Compound	Symmetry	Case	Theory	Remark	Result	observed
tolbachite (CuCl2)	C2/m	-	HSEsol	-	calculated smallest valence-to-conduction band separation at the same k-point 2.90 eV	-
L12 Pt₃Fe	-	-	HSE06+D3	-	a-axis length 3.844 Å	a = 3.866 Å (X-ray powder diffraction)
HgTe	F-43m	-	optB86b-vdW	-	average volume per atom 35.6 Å^3/atom	volume = 33.85 Å³/atom (diffraction)
zinc-blende GaP	F-43m	-	HSE06 hybrid DFT	of the electrons alone, at long wavelengths	refraction index 2.99; refractive index anisotropy (Δn) 0.000	refractive index = 3.209 (at 775 nm)
perovskite TiYO₃	Pnma	-	r²SCAN+D4	-	G (polycrystalline average) 85.1 GPa; Young's modulus of a randomly oriented polycrystal 223 GPa; orientation-averaged Poisson's ratio 0.311; single-crystal elastic constant C11 324 GPa; single-crystal elastic constant C12 154 GPa; single-crystal elastic constant C13 166 GPa	-
marcasite-type FeSe₂	Pnnm	-	BEEF-vdW	-	magnetic moment per atom 0.00 Bohr magnetons per atom	-
Rb4Ge(P2S6)2	C2/c	-	PBE0	-	calculated smallest valence-to-conduction band separation at the same k-point 4.15 eV	-
α-SrSiO₃	-	-	HSE06+D3	-	average volume per atom 14.5 Å^3/atom	volume = 14.87 Å³/atom (293 K, diffraction)
orthorhombic Sb₂Se₃	-	at the r2SCAN+rVV10 geometry	PBE0	-	calculated band gap E_g 1.95 eV	band gap = 1.2 eV (orthorhombic, 0 K, approximate)
Sn₂RbBr₅	I4/mcm	-	r2SCAN meta-GGA	-	a-axis length 8.492 Å; c lattice constant 15.022 Å	a = 8.433, c = 14.735 Å (tetragonal, (NH4)Pb2Br5 type, 295 K, neutron powder diffraction)
La10OSe14	I41/acd	-	optB86b-vdW	-	calculated smallest valence-to-conduction band separation at the same k-point 1.55 eV	-
Ca(OH)2	P-3m1	-	r²SCAN, Reuss's bound, as under hydrostatic pressure	-	compression modulus 34 GPa	bulk modulus = 39.6 GPa (trigonal portlandite (brucite group), single crystal, Brillouin spectroscopy)